Computed values

At the Stillinger-Weber (force field) level, tetragonal Hg5Se4Te (I-4m2) (-3% uniaxial strain along [001]) shows a volume of 29.0 Å³ per atom. According to GGA-PBEsol, B1 rubidium hydride (+1.5% biaxial strain in the (001) plane) has a volume of 26.5 Å³ per atom. When unstrained RbH (Fm-3m) is measured, the volume is 27.50 Å³/atom (diffraction). According to GGA-PBEsol, trigonal PbZn2N2 (P-3m1) has a volume of 13.9 Å³ per atom. According to GGA-PBEsol, tetragonal SrSnTi2O6 (P4mm) has a volume of 12.1 Å³ per atom. According to rigid-ion Morse (force field), orthorhombic GeZrO4 (Cmmm) has a volume of 11.1 Å³ per atom. Measurements on GeZrO4 (I41/a) find a volume of 10.41 Å³/atom (diffraction). At the EAM (force field) level, orthorhombic W6Mo (Fmmm) (+1% biaxial strain in the (010) plane) shows a volume of 16.0 Å³ per atom. According to PET-MAD-S 1.6 (machine-learned potential), cubic SrTiO3 (Pm-3m) (at 12 GPa) has a volume of 11.2 Å³ per atom. When SrTiO3 (Pm-3m) at ambient pressure is measured, the volume is 11.91 Å³/atom (diffraction). At the r²SCAN level, monoclinic Y3In2Al2GaN8 (Cm) (+2.4% uniaxial strain along [100]) shows a volume of 12.5 Å³ per atom. At the GGA-PBE level, hexagonal TiCrPt4 (P6_3/mmc) shows a volume of 16.7 Å³ per atom. According to Tersoff (force field), 3C-carborundum (F-43m) (+2% uniaxial strain along [001]) has a volume of 10.2 Å³ per atom. Experiment gives unstrained SiC (F-43m) a volume of 10.35 Å³/atom (diffraction). According to vdW-DF-cx, hexagonal Sc2AlP3 (P-6m2) has a volume of 18.1 Å³ per atom. At the PET-OMAD-S (machine-learned potential) level, rhombohedral lithium metaniobate (R3c) (-1% uniaxial strain along [11-20]) shows a volume of 10.5 Å³ per atom. In experiments on unstrained LiNbO3 (R3c), the volume is 10.55 Å³/atom (diffraction). At the GFN1-xTB (tight binding) level, rhombohedral In2Ga3N5 (R3m) shows a volume of 14.5 Å³ per atom. At the GGA-PBE level, trigonal LaSc2N3 (P-3m1) shows a volume of 13.7 Å³ per atom. At the GGA-PBE level, sc arsenic shows a volume of 20.4 Å³ per atom. In experiments on As (R-3m), the volume is 21.30 Å³/atom (4 K, diffraction). At the GGA-PBE level, cubic GaTe (gallium monotelluride) (Pm-3m) shows a volume of 25.3 Å³ per atom. In the lab, GaTe (C2/m) shows a volume of 29.94 Å³/atom (diffraction). According to MACE-MPA-0+D3(BJ) (machine-learned potential), zinc-blende aluminium nitride (+2% biaxial strain in the (111) plane) has a volume of 10.8 Å³ per atom. As measured, unstrained AlN (P63mc) has a volume of 10.43 Å³/atom (diffraction). According to PET-OMat-S (machine-learned potential), Ge3N4 (P31c) has a volume of 12.8 Å³ per atom. At the GGA-PBEsol level, Mg2Pb (Fm-3m) (at 4 GPa) shows a volume of 24.3 Å³ per atom. When Mg2Pb (Fm-3m) at ambient pressure is measured, the volume is 26.38 Å³/atom (293 K, diffraction). At the LDA level, trigonal MgZn2O3 (P3m1) shows a volume of 11.6 Å³ per atom. According to GGA-PBEsol, cubic sodium tetraselenoantimonate (-2.4% biaxial strain in the (001) plane) has a volume of 25.7 Å³ per atom. In experiments on unstrained Na3SbSe4 (I-43m), the volume is 26.38 Å³/atom (diffraction). At the LDA level, Si (elemental silicon) shows a volume of 19.8 Å³ per atom. When Si (Fd-3m) is measured, the volume is 20.02 Å³/atom (298 K, diffraction). According to r²SCAN, w-boron nitride has a volume of 5.9 Å³ per atom. When BN (F-43m) is measured, the volume is 5.91 Å³/atom (diffraction). According to SevenNet-0 (machine-learned potential), W2Co2CS (Pmn21) (+3% uniaxial strain along [010]) has a volume of 11.6 Å³ per atom. At the GGA-PBEsol level, trigonal MgCd2Te3 (P3m1) shows a volume of 33.9 Å³ per atom. At the GGA-PBE level, tetragonal NiCu2 (I4/mmm) shows a volume of 11.6 Å³ per atom. According to GGA-PBEsol, monoclinic TaNbMo2 (P2/m) has a volume of 16.3 Å³ per atom. At the GGA-PBE level, trigonal In2GaNAs2 (P3m1) (at 4.5 GPa) shows a volume of 21.8 Å³ per atom. At the GGA-PBE level, trigonal Ba2SrTi3O9 (P3m1) shows a volume of 13.1 Å³ per atom. At the r²SCAN level, V3B4 (Immm) (+2% biaxial strain in the (010) plane) shows a volume of 8.7 Å³ per atom. When unstrained V3B4 (Immm) is measured, the volume is 8.52 Å³/atom (diffraction). According to GGA-PBEsol, monoclinic Ga5P3AsSb (Cm) (remark: doubtful: it relaxed to a cell whose proportions differ from the given one's by over 8%) has a volume of 22.2 Å³ per atom. At the GGA-PBE level, trigonal MgHgZn2S4 (P3m1) (+1.2% biaxial strain in the (0001) plane) shows a volume of 22.9 Å³ per atom.